Relaxed structures from a DFT study of Cu on Ta's site in LiTaO3 (R3c)

They can include metastable forms and reference structures, such as a clean host or a free molecule. Learned potentials proposed many of the starting structures, and made any amorphous part.

A periodic cell (CuLi16O48Ta15, charge -1, atomic moments summing to 1 μB), relaxed in r2SCAN with forces of up to 0.19 eV/Å left:
80
Lattice="5.1374 -8.8982 0 -5.1374 -8.8982 0 -5.1374 -2.9661 -9.201" pbc="T T T"
Li -5.132 -11.845 -9.172
Li -7.674 -7.419 -9.179
Li -2.581 -7.435 -9.176
Li 0 -11.895 -8.993
Ta -5.138 -14.833 -8.473
Ta -7.735 -10.402 -8.467
Ta -2.536 -10.402 -8.461
Ta -5.118 -5.925 -8.479
O -4.475 -4.429 -7.551
O -4.216 -19.533 -7.468
O -4.149 -16.163 -7.506
O -1.642 -15.055 -7.539
O -6.784 -15.021 -7.512
O -4.473 -13.308 -7.51
O -6.696 -11.705 -7.524
O -1.519 -11.697 -7.488
O -4.204 -10.592 -7.516
O -7.066 -8.86 -7.517
O -1.91 -8.85 -7.526
O -4.125 -7.282 -7.529
Li -5.133 -8.902 -6.879
Li -2.447 -13.332 -6.83
Li -0.019 -8.987 -6.803
Li -2.654 -4.376 -6.832
Ta -2.567 -16.317 -6.191
Ta -5.132 -11.868 -6.185
Cu 0.003 -11.859 -6.241
Ta -2.565 -7.414 -6.186
O -0.992 -13.136 -5.25
O -3.552 -17.616 -5.198
O -3.171 -14.759 -5.244
O -6.155 -13.177 -5.229
O -3.511 -12.045 -5.193
O -5.789 -10.329 -5.228
O -0.656 -10.289 -5.212
O -3.566 -8.743 -5.222
O -6.05 -7.615 -5.222
O -0.926 -7.602 -5.217
O -3.229 -5.905 -5.211
O -3.533 -3.188 -5.241
Li -0.004 -14.778 -4.655
Li -2.535 -10.386 -4.619
Li 2.519 -10.398 -4.64
Li 0.01 -5.921 -4.521
Ta -2.503 -13.312 -3.926
Ta -0.03 -8.963 -3.924
Ta -5.139 -8.898 -3.881
Ta -2.626 -4.416 -3.926
O -1.93 -2.899 -2.953
O -1.641 -17.986 -2.908
O -1.55 -14.671 -2.938
O -4.173 -13.562 -2.944
O 0.924 -13.552 -2.889
O -1.907 -11.806 -2.903
O -4.141 -10.224 -2.916
O 1.002 -10.208 -2.891
O -1.662 -9.088 -2.901
O -4.477 -7.374 -2.912
O 0.626 -7.363 -2.932
O -1.57 -5.73 -2.935
Li 0.008 -11.856 -2.271
Li -2.547 -7.393 -2.272
Li 2.54 -7.405 -2.273
Li 0.007 -2.996 -2.275
Ta -0.013 -14.842 -1.585
Ta -2.57 -10.371 -1.583
Ta 2.58 -10.391 -1.588
Ta 0.008 -5.947 -1.614
O -0.628 -4.404 -0.651
O -1.001 -16.165 -0.619
O -0.65 -13.306 -0.615
O -3.555 -11.714 -0.627
O 1.569 -11.712 -0.621
O -0.924 -10.578 -0.605
O -3.227 -8.854 -0.607
O 1.945 -8.873 -0.582
O -1.024 -7.243 -0.619
O 1.647 -6.169 -0.617
O -3.516 -6.141 -0.58
O -0.918 -1.703 -0.628

A periodic cell (CuLi16O48Ta15, charge +4, atomic moments summing to 1.8 μB), relaxed in r2SCAN with forces of up to 0.40 eV/Å left:
80
Lattice="5.1374 -8.8982 0 -5.1374 -8.8982 0 -5.1374 -2.9661 -9.201" pbc="T T T"
Li -2.646 -16.353 -9.115
Li -5.093 -11.923 -9.133
Li -2.557 -7.397 -9.115
Ta -5.209 -6.057 -8.572
Ta -5.153 -14.86 -8.513
Ta -7.693 -10.382 -8.508
Ta -2.524 -10.385 -8.505
O -1.437 -11.819 -7.667
O -4.331 -19.193 -7.619
O -1.64 -15.014 -7.47
O -4.587 -13.334 -7.454
O -4.176 -10.667 -7.502
O -1.918 -8.923 -7.453
O -7.095 -8.838 -7.506
O -4.135 -7.282 -7.502
O -4.138 -16.091 -7.421
O -6.742 -15.127 -7.447
O -6.823 -11.681 -7.417
O -4.451 -4.638 -7.29
Cu 0.254 -11.864 -7.069
Li -2.641 -13.36 -7.007
Li -7.581 -13.482 -6.867
Li -5.147 -8.938 -6.86
Li -0.022 -8.781 -6.808
Ta -2.531 -16.321 -6.159
Ta -5.147 -11.836 -6.185
Ta -2.619 -7.484 -6.173
Li -5.144 -14.853 -5.571
O 1.215 -11.809 -5.294
O -3.131 -14.709 -5.211
O -6.235 -13.169 -5.229
O -3.485 -12.12 -5.189
O -5.799 -10.331 -5.206
O -3.572 -8.805 -5.193
O -0.929 -7.741 -5.203
O -6.036 -7.623 -5.194
O -3.187 -5.899 -5.196
O -3.587 -17.595 -5.147
O -0.653 -10.56 -5.08
O -0.039 -11.712 -4.697
Li -2.639 -10.446 -4.473
Li 2.589 -10.292 -4.503
Li -5.045 -6.066 -4.452
Ta -5.141 -8.92 -3.884
Ta 0.054 -8.732 -3.768
Ta -2.466 -4.628 -3.797
Ta -2.839 -13.371 -3.741
O -1.552 -14.579 -3.005
O 0.916 -13.571 -2.988
O -2.003 -2.951 -2.976
O -1.612 -18.046 -2.856
O -1.996 -11.83 -2.919
O -4.139 -10.197 -2.854
O 0.994 -10.178 -2.883
O -1.603 -9.108 -2.869
O -4.529 -7.381 -2.9
O 0.76 -7.322 -2.795
O -1.586 -5.888 -2.793
O -4.356 -13.477 -2.738
Li -2.427 -16.305 -2.307
Li -0.038 -11.882 -2.328
Li -2.646 -7.492 -2.25
Li -0.099 -2.85 -2.319
Ta 0.008 -14.783 -1.608
Ta -2.555 -10.401 -1.554
Ta 2.511 -10.434 -1.584
Ta 0.005 -6.004 -1.479
Li -5.211 -8.903 -0.848
O -1.071 -16.111 -0.719
O -0.674 -13.294 -0.621
O 1.558 -11.762 -0.596
O -0.923 -10.588 -0.58
O -3.245 -8.862 -0.58
O -3.485 -6.135 -0.645
O -0.918 -1.783 -0.648
O -3.574 -11.692 -0.534
O 1.95 -8.917 -0.547
O -0.978 -7.333 -0.537
O 1.636 -6.122 -0.512
O -0.743 -4.504 -0.522

A periodic cell (CuLi38O114Ta37, charge -4), relaxed in r2SCAN with forces of up to 0.11 eV/Å left:
190
Lattice="7.706 10.3812 4.6005 12.8434 -1.483 -4.6005 -5.1374 11.8642 -4.6005" pbc="T T T"
Li 7.703 10.384 -8.882
O 8.429 8.896 -7.597
O 6.061 10.499 -7.601
O 8.629 11.75 -7.6
Li 5.293 8.948 -6.785
Li 10.156 9.002 -6.781
Li 7.676 13.2 -6.79
Ta 10.271 5.931 -6.181
Ta 2.571 10.385 -6.18
Cu 7.708 10.389 -6.233
Ta 10.278 14.829 -6.182
O 12.204 3.008 -5.218
O 9.269 4.603 -5.215
O 6.773 5.728 -5.218
O 11.923 5.714 -5.223
O 4.442 7.437 -5.193
O 9.646 7.439 -5.195
O 11.889 9.027 -5.193
O 1.555 9.066 -5.222
O -0.929 10.177 -5.218
O 4.187 10.176 -5.193
O 1.921 11.919 -5.217
O 12.203 11.901 -5.218
O 4.144 13.517 -5.217
O 9.286 13.533 -5.196
O 11.929 14.624 -5.217
O 6.789 14.68 -5.195
O 9.643 16.368 -5.223
O 11.846 17.964 -5.217
O 6.663 8.98 -5.081
O 9.441 10.18 -5.078
O 7.013 11.981 -5.074
Li 10.281 2.96 -4.554
Li 7.726 7.438 -4.631
Li 5.146 11.84 -4.618
Li -0.007 11.863 -4.553
Li 10.249 11.872 -4.622
Li 12.848 16.321 -4.553
Li 2.557 7.434 -4.532
Li 12.834 7.396 -4.533
Li 7.729 16.315 -4.534
Ta 12.87 4.442 -3.889
Ta 7.706 4.463 -3.868
Ta -0.021 8.88 -3.888
Ta 5.206 8.889 -3.914
Ta 10.249 8.962 -3.913
Ta 2.579 13.341 -3.869
Ta 7.664 13.294 -3.915
Ta 12.832 13.341 -3.869
Ta 10.268 17.825 -3.888
Ta 10.288 -0.034 -3.845
Ta -2.606 13.353 -3.845
Ta 15.437 17.827 -3.845
Li 7.709 10.386 -3.716
O 8.595 -0.189 -2.916
O 5.803 1.538 -2.922
O 10.921 1.535 -2.89
O 3.58 3.122 -2.923
O 8.706 3.132 -2.917
O 13.848 3.115 -2.911
O 11.202 4.247 -2.927
O 6.055 4.25 -2.927
O 3.207 5.955 -2.896
O 8.34 5.977 -2.905
O 13.513 5.964 -2.915
O 11.326 7.545 -2.906
O 0.975 7.563 -2.913
O -1.659 8.698 -2.911
O 3.438 8.665 -2.908
O 8.612 8.67 -2.911
O 13.79 8.7 -2.896
O 0.645 10.423 -2.927
O 16.057 10.44 -2.925
O 5.769 10.453 -2.911
O -1.564 12.023 -2.888
O 3.575 12.036 -2.905
O 8.738 12.024 -2.912
O 13.842 12.018 -2.926
O 0.928 13.141 -2.918
O 11.204 13.134 -2.905
O 16.317 13.157 -2.922
O -1.893 14.899 -2.917
O 3.221 14.878 -2.927
O 8.353 14.936 -2.907
O 13.484 14.873 -2.918
O 16.417 16.436 -2.915
O 0.998 16.452 -2.921
O 6.122 16.492 -2.896
O 11.271 16.477 -2.927
O 3.482 17.585 -2.925
O 8.629 17.621 -2.914
O 13.761 17.588 -2.89
O 10.929 19.335 -2.911
O 6.088 7.552 -2.814
O 10.966 10.396 -2.815
O 6.065 13.198 -2.815
Li 7.714 1.491 -2.255
Li -0.002 5.919 -2.254
Li 10.273 5.948 -2.272
Li 15.424 5.937 -2.253
Li 2.584 10.374 -2.273
Li 0.003 14.817 -2.255
Li 10.262 14.82 -2.272
Li 15.399 14.834 -2.256
Li 7.695 19.288 -2.253
Li 5.129 5.915 -2.233
Li 12.862 10.383 -2.232
Li 5.126 14.845 -2.232
Ta 0.017 2.947 -1.564
Ta 5.142 2.954 -1.568
Ta 10.302 2.97 -1.584
Ta 12.805 7.414 -1.603
Ta 17.99 7.439 -1.563
Ta 2.587 7.451 -1.603
Ta 7.684 7.464 -1.578
Ta -0.01 11.838 -1.583
Ta 10.244 11.82 -1.577
Ta 5.193 11.86 -1.577
Ta 15.421 11.874 -1.569
Ta 2.556 16.316 -1.568
Ta 7.728 16.281 -1.603
Ta 12.825 16.335 -1.583
Ta 5.112 20.758 -1.563
O 1.685 2.787 -0.651
O 17.295 8.966 -0.652
O 4.139 19.393 -0.651
O 1.941 0.049 -0.614
O 4.163 1.635 -0.64
O 6.798 2.769 -0.621
O 4.5 4.502 -0.626
O 9.629 4.506 -0.625
O 1.56 6.09 -0.622
O 6.717 6.086 -0.594
O 11.851 6.081 -0.6
O 4.207 7.205 -0.599
O 9.35 7.214 -0.615
O 14.497 7.205 -0.622
O 1.91 8.946 -0.601
O 12.208 8.942 -0.6
O 4.142 10.544 -0.613
O 14.403 10.546 -0.624
O 19.538 10.556 -0.614
O 1.656 11.656 -0.624
O 11.922 11.673 -0.594
O 17.053 11.687 -0.64
O 4.481 13.388 -0.595
O 9.628 13.39 -0.615
O 14.755 13.403 -0.622
O 1.568 14.976 -0.621
O 6.704 15.001 -0.598
O 11.835 14.984 -0.624
O 4.217 16.099 -0.625
O 9.36 16.121 -0.6
O 1.903 17.824 -0.641
O 7.063 17.852 -0.622
O 1.641 20.542 -0.614
O 7.036 8.916 -0.528
O 9.312 10.534 -0.528
O 6.773 11.697 -0.528
Li 7.715 4.45 0.038
Li 2.589 4.459 0.034
Li 15.394 8.911 0.034
Li 2.566 13.339 0.038
Li 12.839 13.354 0.038
Li 5.136 17.773 0.035
Li 5.12 8.898 0.062
Li 10.284 8.882 0.062
Li 7.715 13.363 0.062
Ta 5.157 5.936 0.723
Ta 10.265 5.938 0.714
Ta 2.578 10.388 0.714
Ta 7.706 10.381 0.71
Ta 12.831 10.396 0.724
Ta 5.13 14.813 0.723
Ta 10.275 14.82 0.714
O 3.497 5.732 1.679
O 5.781 7.459 1.693
O 10.917 7.473 1.667
O 3.581 9.056 1.668
O 8.703 9.057 1.707
O 13.837 9.063 1.679
O 6.061 10.182 1.706
O 11.2 10.177 1.694
O 8.356 11.908 1.706
O 6.137 13.511 1.694
O 8.62 14.618 1.667
O 5.784 16.352 1.678
Li 7.701 7.407 2.359
Li 5.134 11.871 2.359
Li 10.283 11.864 2.359

A periodic cell (CuLi38O114Ta37, charge -2, atomic moments summing to 1.9 μB), relaxed in r2SCAN:
190
Lattice="7.706 10.3812 4.6005 12.8434 -1.483 -4.6005 -5.1374 11.8642 -4.6005" pbc="T T T"
Li 7.702 10.377 -8.99
O 8.35 8.939 -7.505
O 6.136 10.545 -7.505
O 8.634 11.658 -7.502
Li 5.226 8.933 -6.819
Li 10.203 8.943 -6.837
Li 7.693 13.243 -6.811
Cu 7.706 10.381 -6.258
Ta 10.278 5.921 -6.186
Ta 2.561 10.381 -6.186
Ta 10.28 14.834 -6.186
O 12.203 3.009 -5.224
O 9.272 4.601 -5.223
O 6.782 5.727 -5.229
O 11.928 5.717 -5.23
O 9.64 7.44 -5.215
O 4.489 7.456 -5.225
O 1.557 9.056 -5.229
O 11.848 9.057 -5.224
O -0.926 10.173 -5.223
O 4.191 10.177 -5.213
O 1.919 11.915 -5.225
O 12.198 11.907 -5.228
O 4.139 13.507 -5.227
O 9.286 13.527 -5.213
O 6.782 14.631 -5.224
O 11.929 14.625 -5.225
O 9.636 16.369 -5.231
O 11.843 17.961 -5.222
O 6.711 9.092 -5.132
O 9.311 10.166 -5.122
O 7.087 11.89 -5.134
Li 7.719 7.449 -4.658
Li 10.277 2.957 -4.566
Li 2.571 7.421 -4.561
Li 12.836 7.411 -4.561
Li 5.158 11.833 -4.637
Li -0.008 11.864 -4.566
Li 10.241 11.859 -4.629
Li 7.713 16.306 -4.561
Li 12.849 16.316 -4.566
Ta 12.858 4.438 -3.89
Ta 7.702 4.462 -3.874
Ta -0.015 8.887 -3.891
Ta 5.185 8.898 -3.921
Ta 10.248 8.938 -3.923
Ta 2.582 13.341 -3.875
Ta 7.682 13.305 -3.921
Ta 12.832 13.336 -3.875
Ta 10.272 17.813 -3.891
Ta 10.296 -0.03 -3.844
Ta -2.606 13.341 -3.844
Ta 15.425 17.828 -3.844
Li 7.713 10.378 -3.607
O 8.616 -0.202 -2.92
O 5.785 1.532 -2.924
O 10.92 1.531 -2.914
O 3.571 3.122 -2.922
O 8.707 3.126 -2.926
O 13.844 3.116 -2.919
O 6.054 4.241 -2.928
O 11.198 4.245 -2.929
O 3.213 5.969 -2.921
O 8.344 5.974 -2.912
O 13.493 5.973 -2.926
O 0.995 7.571 -2.925
O 6.123 7.565 -2.89
O 11.288 7.576 -2.926
O -1.656 8.697 -2.921
O 3.486 8.68 -2.928
O 8.625 8.676 -2.916
O 13.773 8.696 -2.921
O 0.645 10.423 -2.929
O 5.772 10.44 -2.921
O 10.936 10.42 -2.894
O 16.059 10.431 -2.924
O -1.566 12.02 -2.913
O 3.571 12.031 -2.912
O 8.723 12.027 -2.919
O 13.848 12.022 -2.926
O 0.923 13.141 -2.927
O 11.201 13.136 -2.914
O 16.329 13.143 -2.923
O 6.058 13.16 -2.891
O -1.914 14.883 -2.92
O 3.213 14.881 -2.928
O 8.344 14.887 -2.928
O 13.487 14.876 -2.928
O 1.002 16.468 -2.922
O 6.131 16.477 -2.919
O 11.272 16.474 -2.928
O 16.414 16.461 -2.917
O 3.486 17.59 -2.922
O 8.628 17.597 -2.925
O 13.762 17.591 -2.912
O 10.928 19.33 -2.921
Li 7.706 1.484 -2.266
Li 0.001 5.923 -2.265
Li 5.139 5.924 -2.258
Li 10.271 5.946 -2.277
Li 15.415 5.934 -2.266
Li 2.584 10.374 -2.278
Li 12.846 10.384 -2.258
Li 0.002 14.826 -2.266
Li 5.13 14.83 -2.258
Li 10.262 14.818 -2.277
Li 15.407 14.827 -2.266
Li 7.698 19.278 -2.266
Ta 0.002 2.944 -1.574
Ta 5.135 2.951 -1.569
Ta 10.277 2.971 -1.59
Ta 2.585 7.433 -1.602
Ta 12.817 7.417 -1.603
Ta 17.996 7.425 -1.575
Ta 7.694 7.458 -1.584
Ta 10.243 11.829 -1.582
Ta 0.004 11.858 -1.591
Ta 5.183 11.851 -1.583
Ta 15.424 11.866 -1.569
Ta 2.559 16.32 -1.569
Ta 7.716 16.287 -1.602
Ta 12.836 16.31 -1.591
Ta 5.12 20.768 -1.574
O 1.926 0.048 -0.608
O 4.138 1.642 -0.62
O 1.651 2.761 -0.611
O 6.789 2.762 -0.625
O 4.496 4.498 -0.627
O 9.628 4.498 -0.626
O 1.571 6.096 -0.627
O 6.707 6.093 -0.618
O 11.84 6.088 -0.619
O 4.215 7.21 -0.616
O 9.348 7.208 -0.621
O 14.484 7.209 -0.628
O 1.923 8.948 -0.622
O 12.198 8.944 -0.617
O 17.334 8.947 -0.612
O 4.14 10.544 -0.621
O 14.407 10.542 -0.624
O 19.548 10.539 -0.605
O 1.651 11.658 -0.626
O 11.919 11.659 -0.62
O 17.059 11.659 -0.622
O 4.494 13.39 -0.62
O 9.632 13.389 -0.622
O 14.764 13.396 -0.626
O 1.567 14.983 -0.624
O 6.707 14.989 -0.615
O 11.84 14.985 -0.625
O 4.217 16.102 -0.626
O 9.357 16.106 -0.62
O 1.923 17.841 -0.621
O 7.065 17.837 -0.629
O 4.136 19.434 -0.61
O 1.648 20.553 -0.608
O 7.038 8.912 -0.545
O 9.313 10.535 -0.544
O 6.77 11.694 -0.545
Li 2.579 4.449 0.032
Li 7.705 4.451 0.032
Li 15.406 8.903 0.032
Li 2.573 13.344 0.032
Li 12.841 13.343 0.032
Li 5.135 17.785 0.033
Li 5.124 8.899 0.053
Li 10.279 8.882 0.053
Li 7.716 13.355 0.054
Ta 5.151 5.934 0.712
Ta 10.267 5.936 0.716
Ta 2.576 10.382 0.715
Ta 7.705 10.379 0.696
Ta 12.832 10.389 0.712
Ta 5.133 14.814 0.712
Ta 10.272 14.82 0.716
O 3.493 5.729 1.67
O 5.781 7.458 1.691
O 10.913 7.466 1.677
O 3.576 9.06 1.678
O 8.704 9.059 1.701
O 13.839 9.059 1.672
O 6.061 10.177 1.7
O 11.2 10.176 1.691
O 8.35 11.907 1.699
O 6.136 13.509 1.694
O 8.626 14.616 1.677
O 5.783 16.354 1.67
Li 7.704 7.413 2.352
Li 5.135 11.862 2.351
Li 10.274 11.862 2.352

A periodic cell (CuLi38O114Ta37, atomic moments summing to 1.8 μB), relaxed in r2SCAN:
190
Lattice="7.706 10.3812 4.6005 12.8434 -1.483 -4.6005 -5.1374 11.8642 -4.6005" pbc="T T T"
Li 7.703 10.355 -9.044
O 8.379 8.924 -7.554
O 6.186 10.52 -7.49
O 8.598 11.626 -7.464
Li 7.743 13.356 -6.923
Li 5.224 8.906 -6.838
Li 10.209 8.943 -6.837
Cu 7.712 10.323 -6.286
Ta 10.269 5.92 -6.183
Ta 2.564 10.375 -6.179
Ta 10.273 14.831 -6.181
O 6.728 9.056 -5.264
O 9.302 10.137 -5.263
O 12.201 3.008 -5.224
O 9.279 4.591 -5.219
O 6.793 5.712 -5.227
O 11.925 5.721 -5.229
O 9.623 7.428 -5.206
O 4.536 7.475 -5.234
O 1.556 9.057 -5.222
O 11.817 9.075 -5.228
O -0.924 10.178 -5.22
O 4.198 10.182 -5.208
O 1.915 11.911 -5.226
O 12.185 11.914 -5.224
O 4.121 13.501 -5.228
O 9.24 13.5 -5.233
O 6.784 14.541 -5.239
O 11.914 14.618 -5.221
O 9.62 16.355 -5.217
O 11.833 17.951 -5.224
O 6.975 11.812 -5.146
Li 10.279 2.948 -4.572
Li 2.596 7.433 -4.565
Li 7.708 7.435 -4.626
Li 12.828 7.426 -4.573
Li 10.21 11.839 -4.649
Li -0.011 11.871 -4.565
Li 5.056 11.856 -4.562
Li 7.696 16.317 -4.58
Li 12.844 16.308 -4.569
Ta 7.7 4.448 -3.883
Ta 12.847 4.456 -3.894
Ta -0.008 8.913 -3.865
Ta 5.201 8.928 -3.923
Ta 10.214 8.915 -3.917
Ta 2.555 13.348 -3.88
Ta 12.837 13.333 -3.877
Ta 10.27 17.805 -3.88
Ta 15.421 17.797 -3.868
Ta 10.304 -0.039 -3.85
Ta -2.61 13.319 -3.844
Ta 7.736 13.405 -3.838
O 10.892 10.446 -2.955
O 8.637 -0.217 -2.915
O 5.768 1.525 -2.921
O 10.945 1.503 -2.908
O 3.565 3.122 -2.92
O 8.716 3.108 -2.928
O 13.854 3.134 -2.932
O 6.06 4.232 -2.922
O 11.206 4.226 -2.919
O 3.216 5.979 -2.929
O 8.353 5.964 -2.914
O 13.481 5.987 -2.93
O 1.011 7.59 -2.925
O 6.16 7.577 -2.94
O 11.266 7.6 -2.933
O -1.649 8.7 -2.908
O 3.537 8.689 -2.934
O 8.617 8.69 -2.902
O 13.766 8.696 -2.929
O 0.649 10.438 -2.918
O 16.061 10.424 -2.919
O 5.814 10.462 -2.942
O -1.571 12.019 -2.917
O 3.577 12.029 -2.927
O 8.682 12.018 -2.931
O 13.846 12.022 -2.917
O 0.91 13.143 -2.922
O 11.185 13.149 -2.922
O 16.341 13.132 -2.914
O 6.073 13.167 -2.911
O -1.946 14.863 -2.909
O 3.21 14.874 -2.929
O 8.385 14.905 -2.91
O 13.487 14.871 -2.926
O 16.421 16.447 -2.927
O 0.999 16.466 -2.923
O 6.156 16.469 -2.929
O 11.276 16.478 -2.917
O 3.494 17.578 -2.927
O 8.626 17.6 -2.912
O 13.768 17.574 -2.931
O 10.927 19.324 -2.917
Li 7.695 1.469 -2.272
Li 0.012 5.934 -2.266
Li 5.141 5.932 -2.278
Li 10.282 5.936 -2.28
Li 15.404 5.932 -2.263
Li 2.587 10.375 -2.281
Li 7.71 10.376 -2.263
Li 12.829 10.379 -2.281
Li -0.014 14.827 -2.265
Li 5.132 14.841 -2.263
Li 15.412 14.815 -2.268
Li 7.703 19.288 -2.26
Li 10.296 14.841 -2.246
Ta -0.01 2.952 -1.576
Ta 5.121 2.953 -1.571
Ta 10.254 2.954 -1.596
Ta 2.59 7.426 -1.597
Ta 7.699 7.407 -1.582
Ta 12.824 7.423 -1.597
Ta 17.993 7.398 -1.579
Ta 0.001 11.866 -1.572
Ta 5.144 11.873 -1.581
Ta 10.275 11.86 -1.592
Ta 15.425 11.851 -1.567
Ta 2.563 16.308 -1.575
Ta 7.702 16.344 -1.557
Ta 12.849 16.306 -1.592
Ta 5.131 20.762 -1.575
O 1.916 0.04 -0.613
O 4.115 1.647 -0.606
O 1.624 2.743 -0.588
O 6.778 2.758 -0.623
O 4.483 4.494 -0.622
O 9.649 4.477 -0.618
O 1.574 6.105 -0.629
O 6.697 6.082 -0.623
O 11.834 6.092 -0.633
O 4.224 7.208 -0.621
O 9.349 7.195 -0.62
O 14.476 7.207 -0.623
O 7.061 8.94 -0.619
O 17.357 8.924 -0.593
O 1.933 8.955 -0.634
O 12.188 8.953 -0.629
O 4.142 10.548 -0.628
O 9.268 10.544 -0.625
O 14.407 10.536 -0.618
O 19.546 10.528 -0.616
O 17.064 11.634 -0.602
O 1.646 11.663 -0.618
O 6.786 11.658 -0.617
O 11.914 11.655 -0.631
O 4.496 13.399 -0.626
O 9.63 13.4 -0.633
O 14.772 13.384 -0.619
O 1.561 14.982 -0.62
O 6.713 14.994 -0.62
O 11.84 14.995 -0.623
O 4.218 16.098 -0.624
O 9.351 16.121 -0.61
O 1.922 17.833 -0.632
O 7.043 17.856 -0.611
O 4.138 19.427 -0.626
O 1.651 20.537 -0.627
Li 2.561 4.441 0.034
Li 7.709 4.443 0.036
Li 5.139 8.898 0.034
Li 10.266 8.894 0.03
Li 15.414 8.895 0.034
Li 2.571 13.346 0.043
Li 7.711 13.344 0.041
Li 12.843 13.344 0.034
Li 5.125 17.789 0.043
Ta 5.134 5.922 0.717
Ta 10.277 5.934 0.721
Ta 2.572 10.375 0.719
Ta 7.704 10.377 0.723
Ta 12.836 10.373 0.72
Ta 5.14 14.828 0.722
Ta 10.269 14.827 0.72
O 3.488 5.719 1.685
O 5.781 7.455 1.676
O 10.922 7.46 1.678
O 3.572 9.057 1.68
O 8.709 9.052 1.677
O 13.843 9.056 1.674
O 6.056 10.171 1.681
O 11.19 10.172 1.68
O 8.355 11.907 1.681
O 6.139 13.499 1.679
O 8.63 14.616 1.685
O 5.794 16.356 1.674
Li 7.708 7.401 2.337
Li 5.137 11.855 2.349
Li 10.272 11.859 2.352
